Computed values

trigonal ordered HgS0.5Te0.5 [P3m1, no. 156], +0.5% biaxial strain in the (0001) plane
functional: PET-OMat-S (machine-learned potential)
remark: without LO-TO splitting
top optical phonon: 218 cm⁻¹

monoclinic Ni3In2Sb2 [C2/m, no. 12]
functional: GGA-PBE
volume: 18.5 Å³ per atom

sphalerite zinc selenide
functional: Stillinger-Weber (force field)
shear modulus (Hill average): 26.91 GPa
Young's modulus (Hill average): 70.59 GPa
elastic constant C11: 92.64 GPa
elastic constant C12: 47.46 GPa
elastic constant C44: 30.24 GPa
Poisson's ratio (Hill average): 0.312
experiment: shear modulus = 29.1 GPa, Young's modulus = 67.2 GPa (cubic), C11 = 90.09 GPa (single crystal, 298 K), C12 = 50.6 GPa (zinc blende), C44 = 41.2 GPa, Poisson's ratio = 0.29

orthorhombic MnFePtNi [Pmmm, no. 47], +3% biaxial strain in the (010) plane, other dimensions held
functional: GGA-PBE
remark: not the ground state
density of states within about 0.2 eV of the Fermi level: 1.273 states/eV per atom
spin polarisation near the Fermi level: 9.05 %
largest spin moment on one atom: 3.003 μB

monoclinic TiWGe2Si2 [C2, no. 5]
functional: GGA-PBEsol
volume: 14.4 Å³ per atom

rhombohedral MgSO [R3, no. 146]
functional: HSE06@PBE
calculated band gap: 3.34 eV

trigonal ordered Hg0.5Zn0.5S0.75Se0.25 [P3m1, no. 156]
functional: PET-OMAD-S (machine-learned potential)
shear modulus (Hill average): 20.99 GPa
Young's modulus (Hill average): 56.51 GPa
elastic constant C11: 82.78 GPa
elastic constant C12: 45.85 GPa
elastic constant C13: 45.26 GPa
elastic constant C33: 120.0 GPa

KLaZrBiO6 [F-43m]
functional: GGA-PBEsol
density: 6.362 g/cm³
lattice constant a: 8.432 Å

tetragonal Ti2Ta2NbIr5 [P4/mmm, no. 123]
functional: SevenNet-0 (machine-learned potential)
lowest optical phonon at the zone centre (negative if imaginary): 30.71 cm⁻¹

awaruite (Ni3Fe)
functional: GGA-PBE
volume: 11.1 Å³ per atom
experiment: volume = 11.14 Å³/atom (diffraction)

monoclinic Ge2Bi2STe4 [Cm, no. 8]
functional: DFT-LDA
remark: doubtful: it includes the strain energy of another functional's geometry
energy of formation: -0.07 eV per atom

tetragonal RuCoPt2Si8 [P4mm, no. 99]
functional: MACE-MPA-0 (machine-learned potential)
remark: without LO-TO splitting
top optical phonon: 349 cm⁻¹

tetragonal PtPb4 [P4/nbm, no. 125]
functional: LAK
calculated band gap: 0.00 eV
experiment: band gap = 0 eV (tetragonal, related to C16, a metal, no gap)

monoclinic ZrNiSi4 [P2/c, no. 13]
functional: MACE-MPA-0 (machine-learned potential)
lowest optical phonon at the zone centre (negative if imaginary): -76.82 cm⁻¹

cubic Sr3Ni4Ga4 [I-43m, no. 217]
functional: GGA-PBE
volume: 19.9 Å³ per atom

hexagonal AlCu [P-6m2, no. 187], +0.8% biaxial strain in the (0001) plane
functional: EAM (force field)
remark: doubtful: it relaxed to a cell whose proportions differ from the given one's by over 8%
volume: 14.4 Å³ per atom
experiment: unstrained AlCu (C2/m): volume = 14.03 Å³/atom (diffraction)